Computed values

Task: estimate the PET-OMat-S (machine-learned potential) result for NbTi₃O₈ (space group C2/m, #12) (under biaxial strain of +1.5% in the (001) plane, other dimensions fixed).
Answer: strain-induced change in total energy 7.245 meV/atom and average in-plane normal stress (+ tensile, − compressive) 6.771 GPa

Task: estimate the MEAM (force field) result for Ni.
Answer: V/N 10.9 Å^3/atom
Measurements on it find a volume of 10.94 Å³/atom (293 K, diffraction).

Task: estimate the rev-vdW-DF2 result for NiCl₂ (space group R3̄m, #166) (in the unit cell of NiBr₂) (remark: without LO-TO splitting).
Answer: highest Γ-point phonon frequency 236 1/cm

Task: estimate the LDA result for Al₅P₂As₂Sb (space group I4̄m2, #119).
Answer: G_Hill 39.96 GPa, aggregate Young's modulus Y (VRH) 101.9 GPa, elastic modulus C11 138.4 GPa, elastic modulus C12 32.28 GPa and elastic modulus C13 57.43 GPa

Task: estimate the PBE+D3(BJ) result for FeS (space group P4/nmm, #129) (+1.6% biaxial strain parallel to (001)).
Answer: calculated energy band gap 0.00 eV
Experiment gives unstrained FeS (phase not stated) a band gap of 0.1 eV.

Q: What does PBEsol give for fluorite-type AuGa₂?
A: The D_calc is 9.930 g/cm³, the average nearest-neighbor distance ⟨d_NN⟩ is 2.634 angstrom, the cell parameter a is 6.082 angstrom and the average Ga-site bond length (4 nearest neighbors) is 2.634 angstrom.
Experiment gives AuGa2 (Fm-3m) a = 6.075 Å (fluorite type).

Task: estimate the PBE result for Mn₃Fe₅ (space group Im3̄m, #229).
Answer: heat of formation 0.08 eV/atom

Task: estimate the r2SCAN result for Cd₃MgTe₂Se₂ (space group Pm, #6) (remark: doubtful: it includes the strain energy of another functional's geometry).
Answer: heat of formation -0.78 eV/atom

Task: estimate the LDA result for BaCaHf₂O₆ (space group Pm, #6) (remark: doubtful: it includes the strain energy of another functional's geometry).
Answer: heat of formation -3.72 eV/atom

Task: estimate the PBEsol result for Cd₃BN₃ (space group P4/mmm, #123) (+2% uniaxial deformation along [100], cell otherwise fixed).
Answer: average nearest-neighbor distance ⟨d_NN⟩ 1.894 angstrom, shortest B nearest-neighbour distance 1.359 angstrom and longest B–neighbour distance in the first coordination sphere 1.359 angstrom

Task: estimate the PBEsol result for ordered In₀.₅Al₁.₅O₃ (space group Cm, #8).
Answer: D_calc 4.535 g/cm³, average nearest-neighbor distance ⟨d_NN⟩ 1.860 angstrom, cell parameter a 12.94 angstrom, lattice constant b 2.995 angstrom, lattice parameter c 5.590 angstrom and angle between the a and c axes of the conventional cell 99.43 deg

Task: estimate the optB88-vdW result for ordered Ta₀.₅Nb₀.₅S₂ (space group P3̄m1, #164) (+2.4% uniaxial deformation along [11̄00], cell otherwise fixed).
Answer: mean density of states in a window of roughly ±0.4 eV centred on E_F 0.499 states/eV per atom

Task: estimate the SevenNet-0 (machine-learned potential) result for PbSrGe₂O₆ (space group P4/mmm, #123).
Answer: V/N 11.7 Å^3/atom

Task: estimate the HSE06@PBE result for Al2Te3 (space group R-3c) (remark: doubtful: the step to a band edge, which was taken from another method's bands, may not hold here).
Answer: calculated E_g^dir 0.936 eV
In experiments on Al2Te3 (wurtzite, P63mc), the optical gap is 2.2 eV (300 K).

Task: estimate the LAK result for ordered Ge₀.₅Si₀.₅O₂ (space group P312, #149).
Answer: conduction-band effective mass 0.53 mₑ

Task: estimate the PBEsol result for LaZn5 (space group P6/mmm) (-0.8% biaxial strain in the (0001) plane).
Answer: mean density of states in a window of roughly ±0.2 eV centred on E_F 0.378 states/eV per atom and average in-plane normal stress (+ tensile, − compressive) -1.296 GPa